DFT results

1. CaAl2Si2-type BaMg$_{2}$As$_{2}$: DFT-PBEsol E$_{form}$ -1.0 eV per atom
2. NbC (P6$_{3}$/mmc, hexagonal): DFT-PBEsol ρ 7.941 g/cm3, average nearest-neighbor distance ⟨d$_{NN}$⟩ 2.223 Å, unit-cell parameter a 3.093 Å, unit-cell edge length c 5.296 Å, mean bond length between the C site and its 6 nearest neighbours 2.223 Å [experiment: NbC (Fm-3m): density 7.8 g/cm³ (298 K)]
3. zinc blende BeSe (F$\bar{4}$3m, cubic), uniaxial [110] strain of +1.2%: GW (G0W0 from PBE) computed minimum vertical band gap 5.727 eV [experiment: unstrained BeSe (zincblende, F-43m): smallest direct gap 5.5 eV (direct gap at zone centre)]
4. LaMo2B2 (I4/mmm): optB88-vdW computed band gap 0.0 eV
5. AgAlS$_{2}$ (P3m1, trigonal), uniaxial [0001] strain of +1.5%: DFT-r2SCAN computed band gap 2.1 eV [experiment: unstrained AgAlS2 (chalcopyrite, I-42d): band gap 3.13 eV]
6. AuCu I, (001) in-plane biaxial strain of +1%: EAM (force field) volume per atom 14 A^3/atom [experiment: unstrained AuCu (P4/mmm): volume 14.39 Å³/atom (diffraction)]
7. geikielite (MgTiO$_{3}$) (R$\bar{3}$, rhombohedral): DFT-PBEsol K$_{0}$ 175 GPa [experiment: bulk modulus 161 GPa (single crystal, high-pressure single-crystal X-ray diffraction)]
8. ScAlN$_{2}$ (R$\bar{3}$m, rhombohedral): DFT (LDA) orientationally averaged effective hole mass (harmonic average) 0.483 m_0
9. Mo2CGe (P-6m2): SevenNet-l3i5 (machine-learned potential) G$_{Hill}$ 66.18 GPa, Young's modulus (Voigt–Reuss–Hill average) 178.5 GPa, C11 288.5 GPa, C12 143.1 GPa, C13 141.6 GPa, C33 347.1 GPa
10. Zr$_{3}$WN$_{4}$ (Pm$\bar{3}$m, cubic): DFT (LDA) (remark: doubtful: it includes the strain energy of another functional's geometry) E$_{form}$ -1.7 eV per atom
11. A15 V$_{3}$Ir (Pm$\bar{3}$n, cubic): DFT-r2SCAN DOS within ~0.2 eV of E$_{F}$ 0.506 states/eV per atom
12. In$_{2}$AlP$_{3}$ (I$\bar{4}$m2, tetragonal): GW (G0W0 from PBEsol) computed band gap 2.0 eV
13. Bi$_{2}$O$_{2}$Se (I4/mmm, tetragonal), (001) in-plane biaxial strain of +2.25%: DFT-r2SCAN orientationally averaged effective hole mass (harmonic average) 0.535 m_0 [experiment: unstrained Bi2O2Se (I4/mmm): hole mass 0.3 m_e (single crystal, transverse, ARPES)]
14. tetragonal PtS, (001) in-plane biaxial strain of -3%: PET-OMat-S (machine-learned potential) strain energy 14.53 meV atom⁻¹, half-trace of the in-plane stress tensor (compression negative) -4.294 GPa
15. ScCuSn (F-43m): DFT (LDA) volume per atom 19 A^3/atom
16. Ca$_{3}$BN$_{3}$ (P4/mmm, tetragonal), (001) in-plane biaxial strain of -3.6%: MS2 strain energy 26.69 meV atom⁻¹, half-trace of the in-plane stress tensor (compression negative) -8.257 GPa
17. GaAl2N3 (I4/mmm), +2% uniaxial strain along [100]: DFT-PBEsol (remark: doubtful) phonon thermal conductivity along the c-axis at 300 K 16.58 W/(m K)
18. LiC (Immm, orthorhombic), (001)-plane biaxial strain: +1.6%, cell clamped out of plane: DFT-PBEsol strain energy 2.141 meV atom⁻¹, half-trace of the in-plane stress tensor (compression negative) 1.996 GPa
19. TaVMoP$_{3}$ (P3m1, trigonal): DFT-PBEsol K$_{0}$ 212 GPa
20. AlCu (P3m1, trigonal): PET-OMAD-S (machine-learned potential) E$_{form}$ 0.0 eV per atom [experiment: AlCu (C2/m): formation enthalpy -9.8 kcal/mol, or -0.212 eV/atom (298 K)]
21. BaAlGeH (P3m1, trigonal), uniaxial [0001] strain of +0.8%: DFT-PBEsol mean strain normal to the load axis -0.140 %
22. MgGeN$_{2}$ (P3m1, trigonal): DFT-r2SCAN (remark: doubtful) E$_{form}$ -0.6 eV per atom
23. Pt$_{2}$Ga$_{3}$ (P$\bar{3}$m1, trigonal): DFT-PBEsol DOS within ~0.2 eV of E$_{F}$ 0.228 states/eV per atom, direction-averaged ω$_{p}$ 5.182 eV, in-plane Drude plasma frequency 5.667 eV, c-axis unscreened plasma energy 4.042 eV, direction-averaged ρλ 16.77 10⁻¹⁶ Ω m², basal-plane ρλ 14.44 10⁻¹⁶ Ω m²
24. AlMo$_{3}$ (P4/mmm, tetragonal): PET-MAD-S 1.6 (machine-learned potential) E$_{form}$ 0.0 eV per atom